First-principles data

We ran HSE on Sr2SnTiO6 (Pmm2, no. 25) and found that its computed smallest direct gap is 4.195 eV.
When Zn2HfSnO6 (R3, no. 146) (+1% [11-20] uniaxial strain) is calculated with WC, the computed bandgap is 2.54 eV.
We ran PBEsol+D3 on KO (P-62m) and found that its computed smallest direct gap is 2.257 eV.
We ran PBE+D3(BJ) on CuScAsCl (R3m, no. 160) (using the CuAlAsCl cell parameters) and found that its mean NN distance is 2.508 Å and its mean distance between the scandium site and the 6 closest atoms is 2.594 Å.
We ran TASK on Mg2HfGeO6 (R3, no. 146) and found that its m_e* is 0.89 mₑ.
When Ta4Nb3C7 (R-3m, no. 166) is calculated with GGA-PBE, the DOS near E_F (about ±0.4 eV) is 0.338 states/eV per atom.
We ran GGA-PBE on CoAg (Amm2, no. 38) and found that its magnetization M is 0.85 μB/atom.
When Ga4Sn3Pb (I-42m) is calculated with RPBE, the DOS near E_F (about ±0.2 eV) is 0.548 states/eV per atom.
When Al3Te4 (Fd-3m) (on the lattice of In3Te4) is calculated with GGA-PBEsol, the mean NN distance is 2.908 Å and the mean distance between the Al site and its first-shell neighbors is 2.948 Å.
We ran GFN1-xTB (tight binding) on ordered Si0.5Sn0.5 (F-43m, no. 216) (-1% [111] uniaxial strain) (remark: without LO-TO splitting) and found that its highest optical phonon frequency at Γ is 363 cm^-1.
We ran GGA-PBEsol on rock-salt indium monophosphide (Fm-3m, no. 225) and found that its DOS near E_F (about ±0.2 eV) is 0.524 states/eV per atom and its ⟨v_F⟩ is 7.514 10⁵ m/s.
When germanium carbide (P3m1, no. 156) ((0001) plane strained biaxially by -4.5%, remaining dimensions unchanged) is calculated with PBEsol+D3(BJ), the m_e* is 0.64 mₑ.
When a two-dimensional crystal of ZnPb2O3 (using the ZnSn2O3 cell parameters) is calculated with HSE, the electron affinity (EA) is 1.77 eV.
We ran LDA on SbFeO2F2 (C2/c, no. 15) and found that its largest local magnetic moment (spin contribution) is 4.111 μ_B.
We ran LDA on InBNP (P-6m2, no. 187) and found that its lowest Γ-point phonon frequency excluding acoustic modes (imaginary reported as negative) is -441.2 cm^-1.
Experimentally, MgF2 (phase not stated) has a static permittivity of 5.5 (radar frequency). When pyrite-type magnesium difluoride is calculated with GGA-PBE, the static relative permittivity is 9.1.
When a two-dimensional crystal of stannous telluride is calculated with HSE06@PBE, the computed smallest direct gap is 0.763 eV.
In the lab, Sb (R-3m) at ambient pressure shows a volume of 30.20 Å³/atom (diffraction). When rhombohedral Sb (R-3m) (at 3 GPa) is calculated with MS2, the cell volume per atom is 27.8 Å³/atom.
We ran GFN1-xTB (tight binding) on GeSi5C5Sn (P3m1, no. 156) (-1.2% equibiaxial strain in (0001)) and found that its DOS near E_F (about ±0.4 eV) is 0.245 states/eV per atom.
Measurements on Mg2Sn (antifluorite, Fm-3m) at ambient pressure find a band gap of 0.21 eV (298 K). When antifluorite dimagnesium stannide (Fm-3m, no. 225) (at 1.5 GPa) is calculated with GGA-PBEsol, the computed bandgap is 0.00 eV.
When YLuAl2O6 (P-3m1, no. 164) (at 20 GPa) is calculated with PBE0, the computed smallest direct gap is 7.192 eV.
When GaBPAs (R3m, no. 160) is calculated with SCAN, the computed bandgap is 0.95 eV.
Experiment gives CsI (Pm-3m) a longitudinal speed of sound of 2.225 km/s (CsCl type, 286 K, Hill average from single-crystal constants, ultrasonic pulse), a transverse speed of sound of 1.276 km/s (CsCl type, 286 K, Hill average from single-crystal constants, ultrasonic pulse) and a Debye temperature of 124 K (single crystal, calorimetric, specific heat at 1.7-20 K). We ran PET-OMAD-S (machine-learned potential) on cubic caesium iodide and found that its isotropic aggregate V_P is 2.203 km/s, its shear sound speed (polycrystalline) is 1.311 km/s and its Debye temperature from elastic wave velocities is 120.9 K.
When GeAs2S2Te2 (Cm) (at 4 GPa) is calculated with PET-OMat-S (machine-learned potential), the cell volume per atom is 23.8 Å³/atom.
We ran GGA-PBEsol on Hf6TaNbC8 (C2/m, no. 12) (-1.5% equibiaxial strain in (001)) and found that its DOS near E_F (about ±0.4 eV) is 0.223 states/eV per atom, its elastic strain energy is 10.88 meV/atom and its mean in-plane stress (negative in compression) is -9.356 GPa.
We ran GGA-PBEsol on TaSnC2 (P-4m2, no. 115) and found that its cell volume per atom is 15.1 Å³/atom.
When β-bismuth(I) iodide is calculated with r2SCAN+D4, the harmonic average of the effective mass of holes over crystal directions is 0.529 mₑ.
As measured, HgSe (F-43m) at ambient pressure has a highest zone-centre phonon of 132 cm⁻¹ (far-infrared reflectivity). We ran GGA-PBE on zinc-blende mercury(II) selenide (at 1 GPa) (remark: without LO-TO splitting) and found that its highest optical phonon frequency at Γ is 118 cm^-1.
We ran PBE+D3(BJ) on Ga4Te2SeS (P3m1, no. 156) and found that its m_e* is 0.14 mₑ.
We ran GGA-PBE on Fe6Co6PtNi (P4mm) (+3% uniaxial strain along [100]) and found that its length of lattice vector c is 20.04 Å, its mass per unit volume is 9.426 g/cm3, its mean NN distance is 2.460 Å, its minimum distance from Fe to its nearest neighbors is 2.413 Å, its first-shell Fe bond distance (max.) is 2.499 Å and its mean transverse strain ε_trans is -1.203 %.
When Pb2InPO6 (P4/mmm, no. 123) is calculated with MACE-MPA-0 (machine-learned potential), the bulk modulus B_0 is 127 GPa.
We ran GGA-PBEsol on IrCo2 (P-3m1, no. 164) (+0.8% equibiaxial strain in (0001)) and found that its cell volume per atom is 12.0 Å³/atom.